Computed values

r2SCAN meta-GGA run on Au2InSn in P-6m2, #187 finished: resistivity at 300 K = 12 μΩ cm
DFT (PBEsol) run on TiTa2 in Cmcm, #63 finished: lowest optical phonon at the zone centre (negative if imaginary) = 44.17 cm⁻¹
PET-OMAD-S (machine-learned potential) run on ordered NaI0.75Cl0.25 in Pm-3m, #221 finished: formation energy = -1.5 eV/atom
DFT-LDA run on Ti2Cd in I4/mmm, #139, on the lattice of Ti2Pd finished: calculated band gap = 0.0 eV
PET-OMAD-S (machine-learned potential) run on L21 TiCu2In finished: bulk modulus = 125 GPa
DFT (PBEsol) run on ScInN2 in P3m1 finished: shear modulus (Hill average) = 47.17 GPa, Young's modulus (Hill average) = 127.2 GPa, elastic constant C11 = 225.0 GPa, elastic constant C12 = 124.4 GPa, elastic constant C13 = 106.5 GPa
DFT (PBE) run on RhS2 in P4_2/mnm, #136 finished: density of states within about 0.2 eV of the Fermi level = 1.198 states/eV per atom
DFT (PBEsol) run on tetragonal ZrH2, -1.2% uniaxial strain along [100] finished: lattice constant c = 4.372 Å, density = 5.797 g/cm³, mean distance to the nearest neighbour = 2.057 Å, shortest distance from H to its first shell of neighbours = 2.057 Å, longest distance from H to its first shell of neighbours = 2.203 Å, mean transverse strain = 0.474 % [experiment: unstrained ZrH2 (I4/mmm): density 5.74 g/cm³; unstrained ZrH2 (body-centred tetragonal, I4/mmm): a = 3.522, c = 4.449 Å (powder, X-ray diffraction)]
GW (G0W0 from PBE) run on zinc-blende GaAs in F-43m finished: calculated smallest direct gap = 1.000 eV [experiment: band gap 1.42 eV (cubic, direct)]
DFT (PBE) run on AlB2-type MgB2 in P6/mmm finished: formation energy = -0.1 eV/atom [experiment: formation enthalpy -55.66 kJ/mol (calorimetry)]
DFT (PBEsol) run on RhPtRuAl3 in P4mm finished: formation energy = -1.0 eV/atom
MACE-MPA-0 (machine-learned potential) run on TaTiNbN3 in I4mm, #107 finished: bulk modulus = 285 GPa
DFT (PBEsol) run on Pt2In3 in P-3m1, #164 finished: resistivity at 300 K = 10 μΩ cm
DFT (PBEsol) run on wurtzite AlN in P63mc, at 4 GPa finished: shear modulus (Hill average) = 120.5 GPa, Young's modulus (Hill average) = 305.0 GPa, elastic constant C11 = 397.1 GPa, elastic constant C12 = 152.6 GPa, elastic constant C13 = 122.2 GPa [experiment: AlN (P63mc) at ambient pressure: shear modulus 127 GPa (ceramic), C12 149 GPa, C13 98.9 GPa (single crystal, 300 K); AlN (wurtzite, P63mc) at ambient pressure: Young's modulus 300 GPa (ceramic), C11 410 GPa (300 K)]
DFT (PBE) run on α-Ta, +2% biaxial strain in the (001) plane finished: density of states within about 0.2 eV of the Fermi level = 1.397 states/eV per atom, mean Fermi velocity = 5.638 10⁵ m/s, Drude plasma energy (mean over directions) = 8.511 eV, Drude plasma energy (in the basal plane) = 8.328 eV, Drude plasma energy (along c) = 8.866 eV, resistivity times mean free path, ρλ (mean over directions) = 4.378 10⁻¹⁶ Ω m² [experiment: unstrained Ta (Im-3m): plasma energy 6.2 eV, plasma energy 7.2 eV (295 K, Drude fit)]
DFT-LDA run on antifluorite Li2Se, +0.5% biaxial strain in the (001) plane finished: volume = 17 Å³/atom [experiment: unstrained Li2Se (Fm-3m): volume 18.05 Å³/atom (diffraction)]